First-principles data

Crystal; Symmetry; Case; Theory; Remark; Result; lab value
SrHgBi; P63mc; -; TASK; -; DOS within ~0.4 eV of EF 0.419 states/eV per atom; -
V3Cr3Au2; R-3; 2 + 2 superlattice; r²SCAN; -; DOS within ~0.4 eV of EF 1.202 states/eV per atom; -
tetragonal SnHf2; I4/mcm, tetragonal; -; rVV10; -; DOS within ~0.4 eV of EF 0.453 states/eV per atom; -
IrIn4; Fmmm; -; GGA-PBEsol; -; DOS within ~0.4 eV of EF 0.580 states/eV per atom; -
MgLa2C2; I4/mmm; -; r²SCAN; -; DOS within ~0.4 eV of EF 0.639 states/eV per atom; -
omega-phase Ti; -; -; WC; -; DOS within ~0.4 eV of EF 1.190 states/eV per atom; -
RhLiZnGa; P-1; 2 + 2 superlattice; r²SCAN; -; DOS within ~0.4 eV of EF 0.258 states/eV per atom; -
Ta4W2TiAl; P4/mmm; 2 + 2 superlattice; r²SCAN; -; DOS within ~0.4 eV of EF 0.883 states/eV per atom; -
Pt2Cu3Ag3; R-3m; 2 + 2 superlattice; vdW-DF2; -; DOS within ~0.4 eV of EF 0.351 states/eV per atom; -
Ce2O3; P-3m1; -; PBEsol+SOC; -; "DOS within ~0.4 eV of EF 1.941 states/eV per atom; maximum local spin moment 0.856 Bohr magnetons; largest absolute orbital contribution to an atom's magnetic moment 0.586 Bohr magnetons"; -
B19 TiAu; Pmma; -; HISS; -; "DOS within ~0.4 eV of EF 0.476 states/eV per atom; spin polarization near EF -6.68 %; maximum local spin moment 1.240 Bohr magnetons"; ordered moment 0.15 μB (for Ti, at 2 K, by neutron diffraction, on a polycrystal)
hexagonal AlB2; P6/mmm, hexagonal; -; N12-SX; -; DOS within ~0.4 eV of EF 0.107 states/eV per atom; -
tetragonal Ce2Se2BrCl; P-4m2, tetragonal; 1 + 1 superlattice; PBEsol+SOC; doubtful: differences from other cells or methods may come from unequal k-meshes, smearings or other settings; "DOS within ~0.4 eV of EF 2.379 states/eV per atom; maximum local spin moment 0.865 Bohr magnetons; largest absolute orbital contribution to an atom's magnetic moment 1.072 Bohr magnetons"; -
trigonal Pb3Ir2; P-3m1, trigonal; -; OFR2; -; DOS within ~0.4 eV of EF 0.495 states/eV per atom; -
tetragonal PtPd2Yb; P4/mmm, tetragonal; -; r²SCAN; doubtful: two programs disagree under PBEsol; DOS within ~0.4 eV of EF 0.749 states/eV per atom; -
orthorhombic LuGe; Cmcm, orthorhombic; -; r²SCAN+SOC; -; DOS within ~0.4 eV of EF 0.404 states/eV per atom; -
cubic SnRh3; Pm-3m, cubic; -; LDA (VWN); -; DOS within ~0.4 eV of EF 1.139 states/eV per atom; -
rhombohedral W3Mo3Nb2Ta4; R-3m, rhombohedral; 1 + 1 superlattice; r²SCAN; -; DOS within ~0.4 eV of EF 0.642 states/eV per atom; -
HfZrFe7; Cm; 1 + 1 superlattice; GGA-PBEsol; -; "DOS within ~0.4 eV of EF 1.052 states/eV per atom; spin polarization near EF -20.66 %; maximum local spin moment 2.126 Bohr magnetons"; -
LaCdSi; I41md; -; TASK; -; DOS within ~0.4 eV of EF 0.456 states/eV per atom; -
monoclinic Ir3SiGe; P2/c, monoclinic; 2 + 2 superlattice; r²SCAN; -; DOS within ~0.4 eV of EF 0.222 states/eV per atom; -
orthorhombic BiAu2In; Amm2, orthorhombic; -; r²SCAN+D4; -; DOS within ~0.4 eV of EF 0.373 states/eV per atom; -
orthorhombic GaAlCd4Mg2; Amm2, orthorhombic; 1 + 1 superlattice; GGA-PBEsol; doubtful: the cells may differ in a second way, such as a distortion that only some of them made, so their differences needn't come from the stated change; DOS within ~0.4 eV of EF 0.316 states/eV per atom; -
trigonal Al2Cu2Ni2ZrHf; P-3m1, trigonal; 2 + 2 superlattice; GGA-PBEsol; -; DOS within ~0.4 eV of EF 0.508 states/eV per atom; -